Calculated properties

According to SevenNet-0 (machine-learned potential), Hg2MgSTe2 (Imm2) has a volume of 32.3 Å³/atom.

At the GFN1-xTB (tight binding) level, Mo2S3Se (P3m1) (ε_[1-100] = +2.4%, uniaxial) (remark: doubtful: it relaxed to a cell whose proportions differ from the given one's by over 8%) shows a volume of 18.7 Å³/atom.

At the EAM (force field) level, Ta (Im-3m) shows a volume of 18.0 Å³/atom. Measurements on it find a volume of 18.01 Å³/atom (diffraction).

At the DFT (PBEsol) level, Cs2CdS2O6 (R-3m) (at 6 GPa) shows a volume of 15.5 Å³/atom.

At the DFT (PBE) level, MnMoN2 (P-6m2) (remark: not the ground state) shows a volume of 9.6 Å³/atom.

At the PET-OMAD-S (machine-learned potential) level, SnSi5C6 (P3m1) shows a volume of 11.2 Å³/atom.

At the MEAM (force field) level, hcp Al (P63/mmc) (-1.6% biaxial strain in the (0001) plane) shows a volume of 16.3 Å³/atom. When unstrained Al (Fm-3m) is measured, the volume is 16.60 Å³/atom (diffraction).

According to PET-OMAD-S (machine-learned potential), SnSi2O6 (C2) (-0.75% biaxial strain in the (001) plane) has a volume of 14.0 Å³/atom.

According to SevenNet-0 (machine-learned potential), BaCaF2Cl2 (P4mm) (-1.6% uniaxial strain along [001]) has a volume of 20.8 Å³/atom.

At the DFT (PBEsol) level, α-GaN shows a volume of 11.4 Å³/atom. Experimentally, it has a volume of 11.52 Å³/atom (diffraction).

According to DFT (PBEsol), Cu2O4SnZn (P-3m1) has a volume of 13.1 Å³/atom.

According to DFT (PBEsol), AlGaS3 (Imma) has a volume of 18.0 Å³/atom.

According to PET-MAD-S 1.6 (machine-learned potential), HfN8Si5 (I-4) (ε_[001] = +0.8%, uniaxial) has a volume of 10.5 Å³/atom.

At the PW91 level, AuIn (P4/mmm) shows a volume of 21.8 Å³/atom.

At the DFT (r2SCAN) level, PbSrSn2O6 (I-42m) shows a volume of 13.4 Å³/atom.

At the DFT (PBE) level, Al4CaPbTe8 (P422) shows a volume of 32.6 Å³/atom.